Calculated properties

crystal  symmetry  method  remark  result  experiment
Cs3Pb2F11 (cesium lead fluoride)  I4/mmm, no. 139  a fit to the RPA's screening (on r2SCAN's bands)  -  range-separation parameter μ 1.29 Å⁻¹  -
+0.7%-strained Ge(111) with a mixed 2:1 H/Sb termination  -  PBEsol  counted from the hydrogen-terminated face  surface stress change Δτ -0.230 N/m  -
AcCu5 intermetallic  Cmcm, no. 63  r2SCAN  -  E_f -0.07 eV/atom  -
arsenolite (arsenic(III) oxide)  Fd-3m, no. 227  r2SCAN  -  E_f -1.26 eV/atom  formation enthalpy -314 kcal/mol (octahedral, 298 K)
BaGa2H2  P-3m1  PET-OMat, on slabs that it relaxed and DFT didn't  -  ⟨γ⟩_Wulff (MLIP-only slab relaxation) 0.48 J/m^2; Wulff area fraction of the predominant crystal form, from slabs optimized solely with a machine-learned interatomic potential 68 %; flatness of the Wulff polyhedron from surface slabs optimised solely by an ML potential 1.15; elongation ratio of the Wulff construction (ML-potential-relaxed slabs, no DFT relaxation) 1; sphericity Ψ of the Wulff construction from MLIP-relaxed slabs without DFT relaxation 0.89  -
WC-type molybdenum phosphide  -  PBE  -  net magnetization 0.00 μB/atom  -
Th2Ir2Pb  Cmmm  PBEsol  -  volume per atom 24.0 Å3/atom  -
TiNb5Ni2Si6 (titanium niobium nickel silicide)  Imm2, no. 44  r2SCAN  -  E_f -0.70 eV/atom  -
RbLuO2 (rubidium lutetium oxide)  R-3m, no. 166  r2SCAN  -  volume per atom 16.4 Å3/atom  volume 15.98 Å³/atom (diffraction)
MgGeS3  Cc, no. 9  HSE06  -  calculated Eg^dir 3.37 eV  -
Ca2PtAu intermetallic  Fm-3m, no. 225  r2SCAN  -  volume per atom 22.1 Å3/atom  -
functionalized Ge(111) (θ_As = θ_CN = θ_P = 1/3)  -  VASP (HSE06)  -  ionization energy I 7.00 eV; χ 6.25 eV  -
Tl2Cu2SiS4  Ibam, no. 72  r2SCAN+rVV10  -  volume per atom 20.7 Å3/atom  -
Si:Al ([Al] = 10^18 cm⁻³) grown at 1000 °C  -  VASP (PBEsol with hybrid band edges)  -  decimal logarithm of the hole number density per cubic centimetre 17.93; acceptor ionization energy 0.0327 eV; chemical-potential supersaturation -0.377 eV  -
Mn2SbO6  Cm, no. 8  r2SCAN+U  -  net magnetization 0.78 μB/atom  -
LaCuBeAs2 (lanthanum copper beryllium arsenide)  P3m1, no. 156  r2SCAN  -  crystal density 6.06 g/cm³; atomization energy per atom 4.25 eV/atom; electronic DOS g(EF) 0.034 per eV per atom  -